Computed values

| Formula | Space group | Case | expt. | Functional | Remark | Result |
|---|---|---|---|---|---|---|
| ZrSnPtS6 | Cm | neutral Zr vacancy, 36-atom cell | - | HSE06 | doubtful | calculated widest band gap in the vicinity of the Fermi level 0.979 eV |
| MgV2P2O10 | C2/m | neutral O vacancy (site 1 of 4), 30-atom cell | - | HSE06 | doubtful | calculated widest band gap in the vicinity of the Fermi level 2.496 eV |
| monoclinic Mg2V2O7 | C2/m | F replacing O (F_O) (4-fold site), 1 out of 21 | - | LDA | doubtful | calculated widest band gap in the vicinity of the Fermi level 2.418 eV |
| ZB GaAs | - | Sb replacing Ga (Sb_Ga), with 3.7% antimony | undoped GaAs (cubic, F-43m): band gap = 1.42 eV (direct) | HSE06 | doubtful | calculated widest band gap in the vicinity of the Fermi level 0.526 eV |
| hexagonal Y2CN2O2 | P63/mmc | Si replacing C (Si_C), 1 out of 6 | - | HSE06 | - | calculated widest band gap in the vicinity of the Fermi level 3.292 eV; calculated energy gap between occupied and unoccupied states 3.292 eV |
| Ca2Sb2O7 | Fd-3m | neutral O vacancy (next to 2 Sb), 44-atom cell | Ca2Sb2O7 (Imma): optical gap = 4.5 eV (from a Tauc plot, at an unstated temperature, by diffuse reflectance, on a powder) | r²SCAN0 | - | calculated widest band gap in the vicinity of the Fermi level 2.728 eV; calculated energy gap between occupied and unoccupied states 2.728 eV |
| rhombohedral Zn2GeO4 | R-3 | - | band gap = 4.68 eV | DSH | - | calculated widest band gap in the vicinity of the Fermi level 5.925 eV; calculated energy gap between occupied and unoccupied states 5.925 eV |
| monoclinic Pb2SeTe | P2/m | - | PbSe0.5Te0.5 (alloy, Fm-3m): band gap = 0.3 eV (300 K, optical gap) | DD-r²SCANH | doubtful: the cells may differ in a second way, such as a distortion that only some of them made, so their differences needn't come from the stated change | calculated widest band gap in the vicinity of the Fermi level 0.906 eV |
| delafossite CuGaO2 | R-3m | - | band gap = 2.55 eV (powder, optical absorption) | N12 | - | calculated widest band gap in the vicinity of the Fermi level 1.232 eV; calculated energy gap between occupied and unoccupied states 1.232 eV |
| monoclinic RbAgHgSe2 | C2/m | Cd replacing Ag (Cd_Ag), 1 out of 6 | - | r²SCAN | - | calculated widest band gap in the vicinity of the Fermi level 0.368 eV; calculated energy gap between occupied and unoccupied states 0.000 eV |
| rhombohedral CaCrF6 | R-3 | Zn replacing Ca (Zn_Ca), 1 out of 4 | - | r²SCANh | doubtful | calculated widest band gap in the vicinity of the Fermi level 2.184 eV |
| tetragonal CsRbH2 | P4/mmm | Ba replacing Cs (Ba_Cs), 1 out of 8 | - | PBEsol | - | calculated widest band gap in the vicinity of the Fermi level 2.135 eV; calculated energy gap between occupied and unoccupied states 0.000 eV |